- RhNiCu2Al4 in Immm: optPBE-vdW (remark: doubtful: it includes the strain energy of another functional's geometry) E_f -0.52 eV per atom
- MoN in Pnma, -0.8% uniaxial strain along [001]: r2SCAN meta-GGA longest center-to-vertex distance in the Mo coordination polyhedron 2.219 Å, mean transverse strain ε_trans 0.184 %
- Zr8W in I4/mmm, -0.5% (001) biaxial strain: DFT (PBEsol) volume 21.1 Å³ per atom
- C2F4 in P2_1/c, at 4 gigapascals: HSE06+D3 longest center-to-vertex distance in the C coordination polyhedron 1.315 Å, volume change -18.38 %
- CaAu2GeS2Se2 in C2: r2SCAN meta-GGA (remark: doubtful: it includes the strain energy of another functional's geometry) E_f -0.73 eV per atom
- chalcopyrite AgAlSe2, -0.8% strain applied along the [110] axis: HSE06 hybrid DFT lattice parameter along the a axis 5.980 Å, cell length c 11.04 Å, D_calc 4.929 g cm⁻³, mean nearest-neighbour distance 2.462 Å, smallest first-neighbour distance of silver 2.665 Å, longest center-to-vertex distance in the Ag coordination polyhedron 2.669 Å [experiment: unstrained AgAlSe2 (chalcopyrite, I-42d): a = 5.968, c = 10.77 Å (298 K), density = 5.07 g/cm³ (X-ray)]
- FeGaZn in Pmmm: rMS-RPBEl magnetic moment per atom 0.49 Bohr magnetons per atom
- FeS in P6_3/mmc, in the VS lattice: vdW-DF2 magnetic moment per atom 1.21 Bohr magnetons per atom
- ReW3Se7Te in P3m1: rVV10 stiffness matrix element C33 54.77 GPa, stiffness matrix element C44 13.65 GPa, VRH Poisson's ratio 0.241
- RhCo4Ga5 in P4/mmm, +0.5% strain applied along the [001] axis: r2SCAN meta-GGA (remark: doubtful) volume 12.0 Å³ per atom
- MgYCu4 in F-43m: DFT (PBEsol) E_f -0.24 eV per atom
- ScHTeSe in Cmc2_1: HSE06+D3 (remark: doubtful) hole effective mass (harmonic mean over directions) 0.344 m_0
- tetragonal Sr3Ru2O7, -2.4% (001) biaxial strain: r2SCAN meta-GGA density of states within about 0.4 eV of the Fermi energy 0.254 states/eV per atom, spin polarization near EF -65.63 %, maximum spin magnetic moment on a single atom 1.393 μ_B, energy relative to the unstrained structure 18.01 meV/atom, average in-plane stress (tensile positive) -8.597 GPa
- AlB2-type TaB2, +3.6% strain applied along the [11-20] axis: MS2 volume 9.2 Å³ per atom [experiment: unstrained TaB2 (P6/mmm): volume = 8.98 Å³/atom (diffraction)]
- C7H6Cl4N2O2 in Cc, at 2 gigapascals: PET-OMat-S+D3(BJ) (machine-learned potential) volume 11.8 Å³ per atom [experiment: C7H6Cl4N2O2 (Cc) at ambient pressure: volume = 13.28 Å³/atom (295 K, diffraction)]
- WMoRu5Ag in Amm2, +0.8% (001) biaxial strain: PET-MAD-S 1.6 (machine-learned potential) energy relative to the unstrained structure 2.341 meV/atom, average in-plane stress (tensile positive) 3.299 GPa
- Rh5NiCu4 in P3m1, on the lattice of Co5NiCu4: HSEsol computed electronic band gap 0.00 eV
- Ga2GeTe in Pmn2_1: WC (remark: doubtful: it includes the strain energy of another functional's geometry) E_f -0.13 eV per atom
- Ga4Y3N7 in R3m: HSEsol computed electronic band gap 1.59 eV
- AuIn in P2_1/m: HISS volume 21.0 Å³ per atom
- Li3AgLu4Se8 in P-3m1: DFT-LDA me* 0.35 m_0
- Cu5Al3 in P3m1: DFT-LDA volume 12.5 Å³ per atom
- MnFe5Pd2 in Pmmm, (001) plane strained biaxially by +2%, remaining dimensions unchanged: r2SCAN meta-GGA magnetic moment per atom 2.43 Bohr magnetons per atom
- Y3Ru4Sb in R-3m: r2SCAN meta-GGA density of states within about 0.2 eV of the Fermi energy 0.493 states/eV per atom